First-principles data

intermetallic FeRu3Ga4 in P4/mmm; r2SCAN; computed electronic band gap 0.00 eV
lithium copper oxide Li5CuO4 in C2/m; TPSS; computed lowest direct band-gap energy E_dir 1.413 eV
intermetallic Y2RhPd in P4/mmm, substitutional nickel on the palladium site, 1-in-8 replacement; MACE-MPA-0 (machine-learned potential); ΔE_sub 1.08 eV
Sn3S2Se4 in P-3m1, substitutional chlorine on the sulfur site, 1-in-8 replacement; rev-vdW-DF2 (remark: doubtful); computed maximum gap around the Fermi energy 0.251 eV
zinc blende AlP in F-43m, substitutional tungsten on the aluminum site, 1-in-27 replacement; PBEsol (remark: doubtful: the moment doesn't fit the electron count, so bands are partly filled on this k-mesh); computed maximum gap around the Fermi energy 0.735 eV; computed occupied-unoccupied gap 0.000 eV; vs observed: undoped AlP (F-43m): band gap 2.5 eV
Ta2CSb2 in R-3m, free-standing 2D crystal, 1 layer thick; optB88-vdW (remark: doubtful); electron work function 4.54 eV
intermetallic Ta5Mo in Cmmm; PBEsol; volume per atom 17.2 Å³ per atom
PdNiAuIn2 in P3m1, (11-20) surface, 8.7 Å film; BLYP (remark: doubtful); density of states within about 0.2 eV of the Fermi energy 0.531 states/eV per atom
Y2TeS in P63/mmc, (11-20) slab, 10.0 Å thick layer; vdW-DF2; density of states within about 0.2 eV of the Fermi energy 0.764 states/eV per atom
Sc3Mn2IrSn2Ge in Pm; r2SCAN; density of states within about 0.4 eV of the Fermi energy 0.495 states/eV per atom; spin polarisation of the electronic states near the Fermi level -15.06 %; largest local magnetic moment (spin contribution) 3.824 μB; mixing energy relative to Sc3Mn2IrGe3 and Sc3Mn2IrSn3 in the Amm2 structure 11.03 meV per atom
galena (PbS) in Fm-3m, neutral Cu interstitial, 32-atom cell; r2SCAN; computed maximum gap around the Fermi energy 0.568 eV; computed occupied-unoccupied gap 0.000 eV; vs observed: undoped PbS (Fm-3m): band gap 0.41 eV (powder, diffuse reflectance)
hafnium gold zinc nitride Hf4AuZnN2 in P-6m2, (11-20) slab, 4.8 Å thick layer; HSE06 (remark: doubtful: it includes the strain energy of another functional's geometry); surface energy γ 1.94 J/m²